1. BaLa2CoS5 (I4/mcm, no. 140): r2SCAN bulk modulus 63 GPa
2. Ba3Al8SnTe16 (C2, no. 5): r2SCAN bulk modulus 21 GPa
3. LuBi3O6 (P2/c, no. 13): r2SCAN bulk modulus 65 GPa
4. MoF3 (R-3c, no. 167): r²SCAN+U bulk modulus 26 GPa
5. V4WO9 (P-1): r²SCAN+U bulk modulus 114 GPa
6. K4In3GaP4 (Pm, no. 6): r2SCAN bulk modulus 31 GPa
7. hexagonal K2MnF6: r²SCAN+U bulk modulus 29 GPa
8. Ni2Al3Si (R3m, no. 160): r2SCAN bulk modulus 136 GPa
9. Zr3Si2 (P4/mbm, no. 127): PBEsol bulk modulus 142 GPa
10. ScTi2B6 (P6/mmm, no. 191): r2SCAN bulk modulus 237 GPa
11. Ga2TaNb3O12 (C2/m): r2SCAN bulk modulus 233 GPa
12. CsNbTe2 (P63/mmc, no. 194): r²SCAN+rVV10 bulk modulus 47 GPa
13. GeN (Cmc21): r2SCAN bulk modulus 132 GPa
14. CuAuAl2O4 (P-6m2, no. 187): r²SCAN+U bulk modulus 191 GPa
15. LiMg4Cu4Ge4 (P-43m): PBEsol bulk modulus 79 GPa
16. Sc2Sb (P4/nmm, no. 129): r2SCAN bulk modulus 77 GPa
17. ScTi4N5 (R-3m, no. 166): r2SCAN bulk modulus 279 GPa
18. CaSc2Se3 (Immm, no. 71): PBEsol bulk modulus 76 GPa
19. AgCu2VSe4 (P-42m, no. 111): r2SCAN bulk modulus 33 GPa
20. Ba7Sr2Al6O18 (Pnnm): r2SCAN bulk modulus 95 GPa
21. AgGaSeS (Cc, no. 9): r2SCAN bulk modulus 61 GPa
22. Sb8O8BrCl3F4 (P1, no. 1): r²SCAN+rVV10 bulk modulus 24 GPa
23. LiSb3O8 (P21/c): r2SCAN bulk modulus 140 GPa
24. chalcopyrite ZnGeP2 (I-42d, no. 122): r2SCAN bulk modulus 84 GPa [experiment: bulk modulus = 79 GPa (energy-dispersive x-ray diffraction in a diamond anvil cell)]